DFT results

TaCuLi₂Se₂S₂ in Fmm2 by r2SCAN0 => computed band gap 2.88 eV
Li4OBr2 in I4/mmm, +2% biaxial strain in the (110) plane by AM05 => energy relative to the unstrained cell 2.730 meV/atom, mean in-plane stress, positive in tension 1.375 GPa
CrPtGa in P3m1 by GGA-PBEsol (remark: doubtful) => density of states within about 0.2 eV of the Fermi level 0.629 states/eV per atom, spin polarisation near the Fermi level -10.43 %, largest spin moment on one atom 2.740 μB
SnClI in Pnma by DFT-LDA => computed smallest direct gap 2.282 eV
Au₃Co₂Ti₃ in P6̄2m by LAK => density of states within about 0.2 eV of the Fermi level 0.656 states/eV per atom
MnAg₂Cl₄ in I4̄ by evGW0@r2SCAN => computed band gap 4.38 eV
Ca2GeS4 in P21/m, +1.2% uniaxial strain along [001] by HSE => longest distance from Ca to its first shell of neighbours 3.000 Å, mean transverse strain -0.316 %
AgSbS2 in Pnma, +1% biaxial strain in the (010) plane by r²SCAN => volume 24.1 Å³ per atom [experiment: unstrained AgSbS2 (C2/c): volume = 23.17 Å³/atom (diffraction)]
MnB₄ (manganese tetraboride) in Pnnm, (100) biaxial strain, ε = +3% by GGA-PBEsol => lattice constant a 4.518 Å, lattice constant b 5.498 Å, lattice constant c 3.008 Å, density 4.364 g/cm³, mean distance to the nearest neighbour 1.810 Å, shortest distance from B to its first shell of neighbours 1.752 Å [experiment: unstrained MnB4 (monoclinic): density = 4.45 g/cm³ (theoretical density from lattice)]
NbSe (niobium monoselenide) in P6̄m2 by r²SCAN => density of states within about 0.2 eV of the Fermi level 0.658 states/eV per atom, mean Fermi velocity 5.095 10⁵ m/s
C₃H₃N₃S₃ in P1̄, 2 GPa by CHGNet 0.3.0+D3(BJ) (machine-learned potential) (remark: doubtful: it relaxed to a cell whose proportions differ from the given one's by over 8%) => volume 10.9 Å³ per atom [experiment: C3H3N3S3 (P-1) at ambient pressure: volume = 13.54 Å³/atom (173 K, diffraction)]
CsCl-type RuHf, [111] axis strained uniaxially by +1.5% by LAK => computed band gap 0.00 eV
Cd₂PtPd₂O₈ in C2/m by GGA-PBEsol => computed smallest direct gap 1.155 eV
NiRu₉ in P6̄m2, (0001) biaxial strain, ε = -2.4% by r²SCAN => strain normal to the (0001) plane 1.386 %
VTe₂ (vanadium(IV) telluride) in R3m, 1 GPa by optPBE-vdW => density of states within about 0.2 eV of the Fermi level 0.411 states/eV per atom, mean Fermi velocity 2.116 10⁵ m/s, spin polarisation near the Fermi level -52.52 %, largest spin moment on one atom 0.949 μB
AuPTe in Cm, -1.2% uniaxial strain along [010] by GGA-PBEsol (remark: doubtful: the k-mesh, or the interpolation on it, may be too coarse) => density of states within about 0.2 eV of the Fermi level 0.312 states/eV per atom